DFT results

We ran DFT (r2SCAN) on a (011) slab of Ce2TaC2 (Immm) and found that its γ_surf is 1.16 J/m².

When Ti3C2N (P4/nmm) is calculated with DFT (r2SCAN), the net spin moment is 0.00 Bohr magnetons per atom.

When MgZnSn2As4 (I-4) is calculated with r²SCAN+rVV10, the net spin moment is 0.00 Bohr magnetons per atom.

When a (311) slab of Tm (thulium) (Fm-3m) is calculated with DFT (r2SCAN), the γ_surf is 1.23 J/m².

When K4FeSb3S8 (P-1) is calculated with r²SCAN+rVV10, the site magnetic moment (max.) is 3.48 μB, the saturation magnetisation μ_0M_s is 0.00 T and the energetic preference for ferromagnetism over the lowest-lying alternative ordering is -213 meV per magnetic atom.

When a (011) slab of LaNiIr (Imma) (no spin) is calculated with DFT (r2SCAN), the γ_surf is 1.42 J/m².

When Fe13Ti7O30 (P1) is calculated with r²SCAN+U, the ρ_calc is 4.90 g/cm^3 and the E_hull (compound itself excluded from the hull) is 28 meV/atom.

When a (101) slab of Rh2HfSn (I4/mmm) is calculated with DFT (r2SCAN), the work function Φ is 4.75 eV.

We ran r²SCAN+rVV10 on a (10-2) slab of Sr3MgCdSb2Te2 (P2/m) and found that its γ_surf is 0.58 J/m².

We ran DFT-PBEsol on Rh2InBi2 (P-3m1) and found that its modulus of rigidity (G) is 34 GPa and its Young's modulus (Y) is 89 GPa.

Experimentally, Na2ZnGeO4 (Pc) has a volume of 13.26 Å³/atom (diffraction). When Na2ZnGeO4 (I-4) is calculated with hybrid DFT (HSE06), the average volume per atom is 13.2 Å³/atom.

We ran DFT (r2SCAN) on Cs3Al3Sb4 (P2_1/c) and found that its average volume per atom is 37.9 Å³/atom.

When YBi3O6 (R3m) is calculated with HSE06+D3, the theoretical smallest direct band-gap energy E_g,dir is 2.40 eV, the theoretical E_g (with SOC) is 2.18 eV, the ρ_calc is 8.12 g/cm^3 and the E_hull (compound itself excluded from the hull) is 117 meV/atom.

We ran DFT (r2SCAN) on Ho2Zn6Si3 (P-62m) and found that its formation enthalpy is -0.41 eV atom⁻¹.

We ran HSE06+D3 on K4Na2(O2)3 (Pbca) and found that its average volume per atom is 16.1 Å³/atom.

When the (100) surface of PtBe12 (I4/mmm) is calculated with DFT (r2SCAN), the γ_surf is 1.48 J/m².